DFT results

Mn5Si3-type pentatantalum trisilicide | DFT (r2SCAN) | volume: 15.9 A^3/atom; vs measured: Ta5Si3 (I4/mcm): volume 15.44 Å³/atom (diffraction)
Sc2GeSe in P4/mmm | r²SCAN+rVV10 | volume: 20.4 A^3/atom
copper(I) tetracyanoborate in No. 215 | an optimally tuned hybrid (PBE-based, with a spin-orbit correction) | computed difference between the minimum direct gap and the fundamental gap with the optimally tuned hybrid functional: 0.14 eV
ordered Mg0.8Cd0.2Se in No. 156 | DFT (r2SCAN) | BTE-calculated LTC along the a axis at 300 K using r2SCAN: 10.94 W/m·K | κph(300 K) parallel to b from the Peierls–Boltzmann equation at the r²SCAN level: 10.94 W/m·K | c-axis lattice thermal conductivity at 300 K from the Boltzmann transport equation with r2SCAN: 4.17 W/m·K | MFP below which phonons contribute 50% of κ_lat at 300 K (r²SCAN, BTE): 56.4 nm | average LTC at 300 K excluding isotope scattering, from r2SCAN Boltzmann transport calculations: 9.27 W/m·K | r2SCAN BTE 4ph share of heat-carrying phonon scattering at T = 300 K: 16.5 %
Sc5As4S in Immm | r²SCAN with the coupling to phonons | Sommerfeld constant from r2SCAN with any spin-orbit coupling correction included: 5.61 mJ/(mol K²)
CsLa2Ti2NbO10 in No. 99, (001) surface | DFT (r2SCAN) (remark: may be polar) | specific surface energy: 1.16 J/m^2
Sc3Ge4 in No. 63 | r²SCAN, from the optical spectrum | plasma frequency ωp of the free electrons: 3.19 eV
Ba(BF4)F in No. 31 | DFT (r2SCAN) | density: 4.25 g cm⁻³ | ΔE vs. competing phases: -5 meV per atom | cohesion energy: 5.42 eV atom⁻¹